Calculated properties

Bi4 S6 Sb4 Se1 Te5 (Pm, No. 6) by LDA (remark: doubtful: it includes the strain energy of another functional's geometry) -> ΔH_mix relative to Bi2Sb2S3Te3 (R3m) and Bi2Sb2S3Se3 (R3m) -2.793 meV per atom
WS2 (P63/mmc), sheet, 1 layer by rev-vdW-DF2 -> electron affinity (EA) 3.94 eV; vs lab value: WS2 (R3m): electron affinity 3.62 eV (film, 1 layer, inverse photoemission with UPS)
yttrium scandium oxide (Y3ScO6) (R3, No. 146) by PBE -> cell parameter a 5.697 Å, unit cell dimension c 14.93 Å
TaC (tantalum carbide) (F-43m, No. 216) by WC (remark: doubtful: it includes the strain energy of another functional's geometry) -> formation enthalpy -0.13 eV atom⁻¹; vs lab value: TaC (Fm-3m): formation enthalpy -143.6 kJ/mol (298 K)
SbI3Cl5F3 (P1) by PBE+D3(BJ) -> calculated electronic band gap 1.29 eV
S1 Se3 Sn2 (Pc, No. 7), Sb_{Sn} center (next to 2 S and 4 Se), 25% Sb-doped by r2SCAN -> calculated largest E_g near the Fermi energy 0.213 eV, calculated energy of the lowest unoccupied state relative to the highest occupied state 0.000 eV
eta-AuSn4 (Ccce, No. 68), Pt_{Au} center, 25% Pt-doped by PBEsol -> DOS near E_F (about ±0.4 eV) 0.409 states/eV per atom
β-InSe (P63/mmc), Sb substituting for Se, 1 in 16 by PBE+D3(BJ) (remark: doubtful: the moment doesn't fit the electron count, so bands are partly filled on this k-mesh) -> total spin moment per cell 0.582 μ_B, max. atomic spin moment m_s 0.061 μ_B
InGa5Te5Se (Cm), sheet, 2 layers by PBE+D3(BJ) -> calculated electronic band gap 1.00 eV
Ge7 Si5 (P3m1, No. 156) by PBEsol -> isotropic shear modulus μ (Hill approximation) 55.09 GPa, Young's modulus (Voigt–Reuss–Hill average) 134.4 GPa, C11 163.0 GPa, C12 45.83 GPa, C13 28.94 GPa
hexagonal nickel(II) sulfide, (10-10) surface plane, 11.8-Å-thick slab by PBE -> work function Φ 5.16 eV
SrFe2As2 (Sr-122) (I4/mmm, No. 139) by LDA (remark: doubtful) -> DOS near E_F (about ±0.2 eV) 0.614 states/eV per atom